Computed values

* CrOCl (Pmmn, No. 59), 2D sheet, 2 layers: r2SCAN electron effective mass 1.16 m_e
* TiNiSi2 (Pmn21), (100) surface, 3.8 Å film: revPBE near-Fermi-level density of states (DOS, window half-width ≈ 0.2 eV) 0.629 states/eV per atom
* HfTiN₂ (P4/mmm, No. 123), zirconium at the hafnium position (Zr_{Hf}), 1 in 8: vdW-DF-cx near-Fermi-level density of states (DOS, window half-width ≈ 0.4 eV) 0.384 states/eV per atom
* AlTaO4 (I41md), (110) surface, 9.2 Å film: vdW-DF-C09 electron affinity 5.02 eV
* BiTeI (P3m1), sheet, 1 layer: PBE+D3(BJ) computed E_g 1.62 eV [expt.: bulk BiTeI (trigonal polar layered, P3m1): band gap 0.36 eV (optical spectroscopy)]
* Ti2WMoSi4 (Pmm2), neutral W-on-Ti antisite (next to 4 Mo, 6 Si and 2 Ti), 32-atom cell: PBEsol near-Fermi-level density of states (DOS, window half-width ≈ 0.4 eV) 0.451 states/eV per atom
* As₃P (R-3m, No. 166), (10-11)-oriented surface, 5.4 Å film: PBEsol work function φ 4.13 eV
* Na₃Sn (I4/mmm, No. 139), (1 0 0)-oriented surface, 9.6 Å film: PBEsol work function φ 2.96 eV
* TlGaSSe, arsenic at the sulfur position (As_{S}) in a sheet, 25% As: LDA (remark: doubtful) work function φ 5.80 eV
* Mn₃FeTe₄ (P-3m1, No. 164), (10-10)-oriented surface, 3.5 Å film: optB88-vdW near-Fermi-level density of states (DOS, window half-width ≈ 0.2 eV) 0.767 states/eV per atom, spin polarization near the Fermi level -16.34 %, max. atomic spin moment m_s 3.805 μB
* tetragonal PdS: PBE unit-cell edge length a 6.521 angstrom, c 6.678 angstrom [expt.: a = 6.429, c = 6.611 Å (tetragonal, single crystal, X-ray diffraction)]
* GaB₃P₄ (P-43m, No. 215): PBEsol average volume per atom 13.5 Å³ per atom
* InGaAlSb₃ (P3m1, No. 156), neutral antimony monovacancy (V_{Sb}) (next to 1 Al and 3 In), 24-atom cell, from the pure elements: PBE (remark: doubtful: the cell isn't fully relaxed) E_f 2.09 eV
* InGa₃AlAs₅ (Imm2, No. 44), (0 1 0)-oriented surface, 6.1 Å film: PBEsol computed E_g 0.00 eV
* ZrScAg₃Hg₃ (Pm, No. 6): PBEsol formation energy from the elements -0.23 eV per atom
* Ca₃Cu₂O₄Cl₂ (I4/mmm, No. 139): LDA near-Fermi-level density of states (DOS, window half-width ≈ 0.4 eV) 0.151 states/eV per atom
* CsCl-type MgRh (Pm-3m, No. 221), (1 1 0)-oriented surface, 8.7 Å film: PBEsol mean NN distance 2.643 angstrom, vertical distance between the film's topmost and bottommost nuclei 6.835 angstrom, separation of the closest pair of atoms 2.606 angstrom
* SnGeO₄ (P2/c, No. 13), neutral tin monovacancy (V_{Sn}), 24-atom cell: r2SCAN (remark: doubtful) max. atomic spin moment m_s 0.702 μB
* Pd₂GeSi (Pmn2₁, No. 31), (1 0 0)-oriented surface, 3.5 Å film: LDA work function φ 4.98 eV
* CuGaI4 (C2/m): PET-OMat-S+D3(BJ) (machine-learned potential) average volume per atom 30.0 Å³ per atom [expt.: CuGaI4 (I-4): volume 35.91 Å³/atom (diffraction)]
* Bi5SbSeTe8 (Cm), sheet, 2 layers: PBE+D3(BJ) ionisation energy 4.96 eV
* 1T-SnSSe, 2D sheet, 4 layers: PET-OMat-S+D3(BJ) (machine-learned potential) energy of cleavage 0.36 J/m²
* VSnS₄ (P2/m, No. 10): r2SCAN (remark: doubtful: it includes the strain energy of another functional's geometry) formation energy from the elements -0.66 eV per atom
* cubic perovskite SrTiO₃: LDA average volume per atom 11.5 Å³ per atom [expt.: volume 11.91 Å³/atom (diffraction)]
* Co (Fm-3m, No. 225), (1 1 0)-oriented surface, 11.0 Å film: PBEsol mean NN distance 2.381 angstrom, vertical distance between the film's topmost and bottommost nuclei 9.578 angstrom, separation of the closest pair of atoms 2.336 angstrom
* TaNb3AsP3 (Cm), (010) surface, 5.0 Å film: optB88-vdW (remark: doubtful: it includes the strain energy of another functional's geometry) γ_surf 2.71 J/m²
* zincblende SnC (F-43m, No. 216), germanium at the carbon position (Ge_{C}), 1 in 16: PBE computed HOMO-LUMO energy gap ΔE_HL 0.180 eV
* 1T-TiSe₂ (P-3m1, No. 164): rev-vdW-DF2 average volume per atom 21.4 Å³ per atom [expt.: volume 21.80 Å³/atom (diffraction)]
* W₃MoN₄ (Cm, No. 8), neutral tungsten monovacancy (V_{W}) (site 2 of 3), 24-atom cell: PBE near-Fermi-level density of states (DOS, window half-width ≈ 0.4 eV) 0.421 states/eV per atom
* MoReS4 (C2/m), sheet, 2 layers: rev-vdW-DF2 near-Fermi-level density of states (DOS, window half-width ≈ 0.2 eV) 0.485 states/eV per atom
* AlInGa₂O₆ (R3, No. 146): mBJ electron effective mass 0.33 m_e
* LiPt, (11-20) film, about 8 Å thick, with In for the outermost Li: PBE near-Fermi-level density of states (DOS, window half-width ≈ 0.2 eV) 0.485 states/eV per atom